Computed values

Within r2SCAN meta-GGA, Lu substituting for Ca in CsCaH3 [R-3m] (under -1% of biaxial strain in the (111) plane (on the ordered crystal's own axes), 1 in 7) is found to have a substitutional energy of 1.09 eV.
The (110) surface of L10 FePt [P4/mmm] (11.4 Å film) was studied in DFT-LDA (remark: doubtful), where its degree of spin polarisation around EF equals -39.27 %.
Within DFT (PBEsol), the (001) surface of LaNbO4 [I41/a] (5.9 Å film) is found to have a surface energy of 0.73 J/m^2.
InGa3As2Sb2 [P3m1] was studied in DFT (PBE) (remark: doubtful: the cell and its end members may not have kept one structure), where its E_mix (ref. Ga2AsSb and In2AsSb, both P3m1) equals 35.86 meV/atom.
The (100) surface of PdNiGe2 [Pmn21] (8.8 Å film) was studied in SevenNet-l3i5 (machine-learned potential), where its surface energy equals 0.99 J/m^2.
A tin substitutional on scandium in Y2ScInN4 [R-3m] (1 in 4) was studied in MACE-MPA-0 (machine-learned potential), where its substitutional energy equals 4.99 eV.
A (100) slab of Ta2O5 (tantalum(V) oxide) [Pmmn] (5.8 Å film) was studied in DFT (PBEsol), where its VBM depth below vacuum equals 6.11 eV.
Within r2SCAN meta-GGA, WMoS2O2 [Cmmm] is found to have a mean atomic volume of 14.4 A^3/atom.
Within AM05, YGa3Sc6N10 [Pm] (remark: doubtful: it includes the strain energy of another functional's geometry) is found to have an E_mix (ref. Y2Sc3N5 and Ga2Sc3N5, both C2/m) of 27.12 meV/atom.
SnSi3 [Fmm2] was studied in MACE-MPA-0 (machine-learned potential), where its mean atomic volume equals 25.2 A^3/atom.
TiSi (titanium monosilicide) [Cmmm] was studied in vdW-DF-cx, where its DOS near EF (about ±0.2 eV) equals 0.598 states/eV per atom.
LaSi2NbO8 [I-4m2] was studied in DFT (PBE) (remark: doubtful), where its harmonic average of the effective mass of holes over crystal directions equals 1.357 m₀.
Within SevenNet-0 (machine-learned potential), the (010) surface of M-type LuTaO4 [C2/c] (10.9 Å film) is found to have a surface energy of 1.26 J/m^2.
A (11-20) slab of KO3Br [R3m] (18.1 Å film) was studied in DFT (PBE), where its surface energy equals 0.11 J/m^2.
A 2D form of rhombohedral tungsten(IV) sulfide (3 layers) was studied in r²SCAN+D3(BJ), where its harmonic average of the effective mass of holes over crystal directions equals 0.747 m₀.
Within DFT (PBE), a cadmium substitutional on magnesium in MgZnSiGeO6 [R3] (1 in 4) is found to have a substitutional energy of 4.03 eV.
Within DFT (PBEsol), a (110) slab of IrSn2 [Fm-3m] (6.7 Å film) is found to have a ⟨dNN⟩ of 2.700 Å, a film thickness (nucleus to nucleus) of 4.562 Å and a minimum interatomic distance of 2.649 Å.
Within r2SCAN meta-GGA, a (11-20) slab of Ca2PI [R-3m] (4.3 Å film) is found to have a surface energy of 0.65 J/m^2.
Within HSE06@PBE, a neutral tellurium vacancy (next to 1 Bi and 2 Sb) in a sheet of BiSbTe3 (20-atom cell) (remark: doubtful) is found to have an E_vac − E_CBM of 4.31 eV.
TiO2 [P3221] was studied in DFT (PBEsol), where its crystal density equals 2.244 g cm⁻³, its ⟨dNN⟩ equals 1.808 Å, its lattice parameter a equals 5.713 Å, its length of lattice vector c equals 6.273 Å and its avg. distance from Ti to its 4 NNs equals 1.808 Å. In the lab, TiO2 (rutile, P42/mnm) shows a density of 4.1 g/cm³ (powder).
AgAl6 [C2/m] was studied in MACE-MPA-0 (machine-learned potential), where its Hill-averaged shear modulus GH equals 20.47 GPa and its Young's modulus E in the Hill approximation equals 56.74 GPa.
Within r2SCAN meta-GGA, La3Y3Nb2O14 [Pm] is found to have an avg. distance from Nb to its 6 NNs of 1.989 Å.
Within r2SCAN meta-GGA, Mn substituting for Cr in Mo3CrN4 [P-6m2] (1 in 4) is found to have a DOS near EF (about ±0.4 eV) of 0.410 states/eV per atom, a degree of spin polarisation around EF of 13.01 % and a maximum local spin moment of 3.342 μB.
The (111) surface of vacancy-ordered double perovskite Rb2PdCl6 [Fm-3m] (11.4 Å film) was studied in HSEsol, where its calculated lowest direct bandgap equals 2.532 eV.
The (110) surface of LaB6 [Pm-3m] (5.9 Å film) was studied in DFT (PBE), where its surface energy equals 2.81 J/m^2.
Within DFT (PBE), a (11-20) slab of WC-type tantalum(III) nitride (10.3 Å film) is found to have a ⟨dNN⟩ of 2.172 Å, a film thickness (nucleus to nucleus) of 8.670 Å and a minimum interatomic distance of 2.062 Å.
Within MACE-MPA-0 (machine-learned potential), Li2CuO2 (dilithium cuprate) [Immm] is found to have a mean atomic volume of 10.2 A^3/atom. Experiment gives it a volume of 9.85 Å³/atom (diffraction).
A (001) slab of rock-salt scandium monophosphide [Fm-3m] (10.6 Å film) was studied in DFT (PBE), where its work function φ equals 4.36 eV.
A sheet of Ga2SeS [R3m] (1 layer) was studied in PBEsol+D3(BJ) (remark: doubtful), where its E_vac − E_CBM equals 3.90 eV.
A neutral niobium antisite on the tantalum site in TaNbN2 [Pmm2] (32-atom cell, from the pure elements) was studied in DFT (PBE), where its E_form equals -0.04 eV.
Ta3Nb3S4O4 [Pm] was studied in rSCAN (remark: doubtful: it includes the strain energy of another functional's geometry), where its enthalpy of formation equals -1.59 eV per atom.
Within MACE-MPA-0 (machine-learned potential), Cs2TeSeO8 [I-4m2] (remark: doubtful: it relaxed to a cell whose proportions differ from the given one's by over 8%) is found to have a largest normal-mode wavenumber at the simulation cell's Brillouin-zone center of 772.1 cm-1.